tetragonal Mo1 Pd8 (I4/mmm, tetragonal) by r2SCAN -> cell volume per atom 15 Å³ per atom
Ba2SeS (P4/mmm) by HSE06 -> cell volume per atom 35 Å³ per atom
trigonal Cs1 H6 In1 Li1 Rb1 (P3m1, trigonal) by PBEsol -> cell volume per atom 16 Å³ per atom
tetragonal Ba1 C2 Fe2 (I4/mmm, tetragonal), (001) plane strained biaxially by +3% by MACE-MPA-0 (machine-learned potential) -> cell volume per atom 15 Å³ per atom
B2 CoGa (Pm-3m), at 6 GPa by HSE06 -> cell volume per atom 11 Å³ per atom [experiment: CoGa (Pm-3m) at ambient pressure: volume = 11.92 Å³/atom (diffraction)]
monoclinic Mg1 Sn1 Te4 Zn2 (C2/m, monoclinic) by HSE06 -> cell volume per atom 26 Å³ per atom
tetragonal Nb1 Ti1 Zn2 (P4/mmm, tetragonal), [100] axis strained uniaxially by -2% by OFR2 -> cell volume per atom 15 Å³ per atom
Ba2Y2LiAg3 (I4mm), -0.5% uniaxial strain along [001] by SOGGA11 -> cell volume per atom 31 Å³ per atom
orthorhombic gallium monoxide (GaO) (Imm2, orthorhombic), [010] axis strained uniaxially by +1% by LDA -> cell volume per atom 15 Å³ per atom
orthorhombic C1 N2 Nb2 W1 (Amm2, orthorhombic) by r2SCAN+SOC -> cell volume per atom 11 Å³ per atom
tetragonal Cu2 P1 S4 (I-42m, tetragonal), (001) plane strained biaxially by -1.2% by PBEsol -> cell volume per atom 18 Å³ per atom
Pd5IrAg2 (P2/m) by PET-OMat-S (machine-learned potential) -> cell volume per atom 16 Å³ per atom
tetragonal Pt2 Si1 Ti3 (P4/mmm, tetragonal) by PET-OMat-S (machine-learned potential) -> cell volume per atom 15 Å³ per atom
beta-cristobalite-type germanium dioxide (I-42d, tetragonal), [001] axis strained uniaxially by -1.2% by PBEsol -> cell volume per atom 16 Å³ per atom [experiment: unstrained GeO2 (P42/mnm): volume = 9.26 Å³/atom (diffraction)]
cubic B1 Mg2 Pt6 (Fm-3m, cubic) by r2SCAN -> cell volume per atom 15 Å³ per atom
A15 niobium-germanium, [110] axis strained uniaxially by -0.75% by PBEsol -> cell volume per atom 17 Å³ per atom [experiment: unstrained Nb3Ge (Pm-3n): volume = 17.25 Å³/atom (diffraction)]
greenockite (cadmium sulfide), [0001] axis strained uniaxially by +2% by SCAN -> cell volume per atom 25 Å³ per atom [experiment: unstrained CdS (P63mc): volume = 25.12 Å³/atom (diffraction)]
rhombohedral Bi1 F6 Tl1 (R-3, rhombohedral), (10-10) plane strained biaxially by +1.2% by PET-OMat-S (machine-learned potential) -> cell volume per atom 20 Å³ per atom
monoclinic Al1 Ga3 N3 Sb1 (Cm, monoclinic) by r2SCAN -> cell volume per atom 15 Å³ per atom
V7Ru (Im-3m) by MACE-MPA-0 (machine-learned potential) -> cell volume per atom 13 Å³ per atom
rhombohedral Cd2 O6 Sr1 Te1 (R-3, rhombohedral) by r2SCAN -> cell volume per atom 14 Å³ per atom
BN (F-43m), -0.5% uniaxial strain along [111] by non-SCC DFTB (tight binding) -> cell volume per atom 6 Å³ per atom [experiment: unstrained BN (F-43m): volume = 5.91 Å³/atom (diffraction)]
orthorhombic B3 C1 Mo6 (Amm2, orthorhombic) by MS-B86bl -> cell volume per atom 11 Å³ per atom
FeCoAl2 (Fm-3m), at 5 GPa by HSE06 -> cell volume per atom 11 Å³ per atom
rhombohedral Al1 Ga7 N8 (R3m, rhombohedral) by PET-OMAD-S (machine-learned potential) -> cell volume per atom 11 Å³ per atom
Al2PSb (Cm) by r2SCAN -> cell volume per atom 25 Å³ per atom
Ir (R-3m) by r2SCAN -> cell volume per atom 14 Å³ per atom [experiment: Ir (Fm-3m): volume = 14.15 Å³/atom (diffraction)]
tetragonal In1 Rh2 Zn1 (P4/mmm, tetragonal), (110) plane strained biaxially by +1% by PBEsol -> cell volume per atom 15 Å³ per atom
Na2InScSeS3 (Pm) by r2SCAN+SOC -> cell volume per atom 21 Å³ per atom
trigonal Ge1 Te2 Y3 (P-3m1, trigonal) by rMS-RPBEl -> cell volume per atom 28 Å³ per atom
A15 Nb3Sn (Pm-3n) by PBEsol -> cell volume per atom 18 Å³ per atom [experiment: volume = 18.49 Å³/atom (diffraction)]
triclinic Br1 Cl2 Cu2 Hg1 I1 (P1, triclinic) by PET-OMat-S (machine-learned potential) -> cell volume per atom 29 Å³ per atom